DFT results

1. FeGe₂F₆ (P-1, no. 2): optPBE-vdW largest local magnetic moment (spin contribution) 3.648 μB
2. MnNF (Pmn2₁, no. 31), 2 GPa: PBEsol+U largest local magnetic moment (spin contribution) 2.840 μB
3. Mn3FeGe2F12 (C2), on the lattice of Mn3FeSn2F12: r²SCAN largest local magnetic moment (spin contribution) 4.333 μB
4. LiVC₂O₆ (R-3, no. 148): rMS-RPBEl largest local magnetic moment (spin contribution) 1.897 μB
5. Na₃MoO₄ (I-42m, no. 121), lattice fixed to that of Na₃CrO₄: LAK largest local magnetic moment (spin contribution) 0.728 μB
6. CrN (I4/mmm, no. 139): HSE06 largest local magnetic moment (spin contribution) 2.728 μB [lab value: CrN (orthorhombic, Pnma): ordered moment = 2.4 μB (for Cr)]
7. C14H8Fe2N6O4S4 (P-1), at 8 GPa: TM largest local magnetic moment (spin contribution) 1.883 μB
8. YUO₄ (I4₁/amd, no. 141): LDA+U largest local magnetic moment (spin contribution) 1.039 μB
9. C₁₂H₁₂Br₂Cl₂CuN₂ (P-1, no. 2), (001) biaxial strain, ε = +1.5%: N12-SX largest local magnetic moment (spin contribution) 0.598 μB
10. MnSO₄ (Cmcm, no. 63), (001) biaxial strain, ε = -2.4%: PBEsol largest local magnetic moment (spin contribution) 4.075 μB, strain energy Es 5.806 meV atom⁻¹, mean biaxial stress (tension positive) -3.241 GPa [lab value: unstrained MnSO4 (Cmcm): ordered moment = 4.8 μB (for Mn, 4.2 K, neutron powder diffraction)]
11. NiGaSi2O6 (R3), R3 order with 50% unlike pairs: HSE06 largest local magnetic moment (spin contribution) 1.695 μB
12. BaMnCO3F2 (P63/m), spins ferromagnetic: LDA+U largest local magnetic moment (spin contribution) 4.502 μB
13. OsCl₄ (Cmmm, no. 65), (001) biaxial strain, ε = +2%: rev-vdW-DF2 largest local magnetic moment (spin contribution) 1.279 μB, strain energy Es 0.919 meV atom⁻¹, mean biaxial stress (tension positive) 0.592 GPa
14. CuCr₂Te₄ (Fd-3m, no. 227), AFM ↑↑↓↓: HSE12s largest local magnetic moment (spin contribution) 3.283 μB [lab value: CuCr2Te4 (spinel, Fd-3m): ordered moment = 1.982 μB (for Cr, 298 K, B site)]
15. SrCrF₆ (R-3m, no. 166): r²SCAN largest local magnetic moment (spin contribution) 1.788 μB
16. CaLaIrCo (Amm2, no. 38): HSE12s largest local magnetic moment (spin contribution) 1.949 μB